Calculated properties

At the hybrid DFT (HSE06) level, L12 Ni3Sn [Pm-3m] (+0.5% biaxial strain in the (001) plane) (remark: doubtful: the average over energy may be far from the value at the Fermi level itself, and can even change the other way) shows a density of states within about 0.2 eV of the Fermi level of 0.376 states/eV per atom.
According to DFT (r2SCAN), BeAg2GeTe3S [P1, triclinic] (with the lattice vectors of BeAg2SnTe3S) has a median energy of the optical transitions of 3.530 eV.
According to optB86b-vdW, NbGeO$_{4}$ [I$\bar{4}$, #82] (on the lattice of VGeO4) has a density of states within about 0.2 eV of the Fermi level of 0.499 states/eV per atom.
At the LAK level, Ba$_{2}$PbMoO$_{6}$ [C2/m, #12] (remark: doubtful) shows a mean electron effective mass of 0.65 m_e.
According to rev-vdW-DF2, P$_{2}$S$_{7}$ [P$\bar{1}$, #2] has a theoretical band gap of 1.6 eV.
At the DFT (r2SCAN) level, platinum ditelluride [P$\bar{3}$m1, #164] (+2% biaxial strain in the (0001) plane) shows a lattice constant a of 4.128 Å, a density of 9.558 g/cm³, a mean distance to the nearest neighbour of 2.729 Å, a shortest distance from Te to its first shell of neighbours of 2.729 Å, a longest distance from Te to its first shell of neighbours of 2.729 Å and a strain normal to the (0001) plane of -3.241 %. Measurements on unstrained PtTe2 (CdI2 type, P-3m1) find a = 4.018, c = 5.212 Å. Measurements on unstrained PtTe2 (moncheite, P-3m1) find a density of 10.16 g/cm³.
According to PET-OMat-S (machine-learned potential), CaZn$_{7}$O$_{12}$ [Im$\bar{3}$, #204] has a shear modulus (Hill average) of 30.27 GPa, a Young's modulus (Hill average) of 83.05 GPa, an elastic constant C11 of 133.2 GPa, an elastic constant C12 of 95.25 GPa, an elastic constant C44 of 41.41 GPa and a Poisson's ratio (Hill average) of 0.372.
At the DFT (r2SCAN) level, Ti$_{4}$PtAl$_{5}$ [P4/mmm, #123] shows a density of states within about 0.2 eV of the Fermi level of 0.655 states/eV per atom.
At the DFT (r2SCAN) level, L12 uranium trialuminide shows a volume of 20 Å³/atom. When UAl3 (Pm-3m) is measured, the volume is 19.23 Å³/atom (diffraction).
At the DFT (PBEsol) level, NbNi$_{6}$Si [P4/mmm, #123] shows a formation energy of -0.4 eV/atom.
According to DFT (r2SCAN), ZrSiS [P4/nmm] has a lattice constant a of 3.556 Å, a lattice constant c of 8.107 Å, a density of 4.904 g/cm³, a mean distance to the nearest neighbour of 2.614 Å, a shortest distance from Si to its first shell of neighbours of 2.514 Å and a longest distance from Si to its first shell of neighbours of 2.814 Å. Measurements on it find a = 3.545, c = 8.058 Å (tetragonal PbFCl type, single crystal, 293 K, single-crystal X-ray diffraction) and a density of 4.91 g/cm³ (tetragonal, directly measured density).
At the hybrid DFT (HSE06) level, Sc$_{4}$Fe$_{2}$O [I4/mmm, #139] shows a net magnetic moment of 0.2 μB/atom.
At the MACE-MPA-0 (machine-learned potential) level, Mg3HfTi2Ag6 [Cmmm] (-1% uniaxial strain along [100]) (remark: doubtful: it relaxed to a cell whose proportions differ from the given one's by over 8%) shows an energy relative to the unstrained cell of 0.371 meV/atom and a uniaxial stress, positive in tension of -0.648 GPa.
At the r²SCAN0 level, MgSc$_{2}$HfO$_{6}$ [R$\bar{3}$, #148] shows a volume of 12 Å³/atom.
At the PBEsol+DMFT level, YRuPO [P4/nmm] (-1% biaxial strain in the (001) plane) shows a theoretical band gap of 0.0 eV.
At the DFT (PBEsol) level, Ta$_{2}$Cr$_{2}$AlC$_{3}$ [P6$_{3}$/mmc, #194] shows a lattice constant a of 3.024 Å, a lattice constant c of 22.68 Å, a density of 9.777 g/cm³, a mean distance to the nearest neighbour of 2.147 Å, a shortest distance from C to its first shell of neighbours of 1.963 Å and a longest distance from C to its first shell of neighbours of 2.210 Å.
At the RPA@r²SCAN level, MgSc2ZrO [P4/mmm] shows a formation energy of -1.2 eV/atom.
According to DFT (PBEsol), Ni$_{2}$AgCu$_{5}$ [C2/m, #12] (-2% biaxial strain in the (010) plane) has a net magnetic moment of 0.0 μB/atom.
At the DFT (PBEsol) level, BeZn3SeTe3 [Amm2] shows a volume of 25 Å³/atom.
According to DD-RSH-CAM, moissanite-6H (silicon carbide) has a theoretical band gap of 3.2 eV. Experimentally, it has a band gap of 2.86 eV (α (mainly 6H), 298 K).
At the DFT (r2SCAN) level, ordered PtGe$_{0.5}$Si$_{0.5}$ [P4/nmm, #129] shows a density of states within about 0.2 eV of the Fermi level of 0.184 states/eV per atom.
According to GW (G₀W₀@r²SCAN), ordered Mg$_{0.5}$Zn$_{0.5}$Co$_{2}$S$_{4}$ [F$\bar{4}$3m, #216] (-2% biaxial strain in the (111) plane) (remark: doubtful: the k-points may have missed a band edge, or a crossing of bands) has a theoretical band gap of 1.5 eV.
At the DFT (LDA) level, C$_{6}$Cl$_{4}$S$_{6}$Fe$_{2}$ [C2/m, #12] (at 2 GPa) shows a theoretical smallest direct gap of 1.577 eV.
According to DFT (r2SCAN), Mg$_{2}$SnGe$_{2}$O$_{8}$ [C2/m, #12] has a formation energy of -2.2 eV/atom.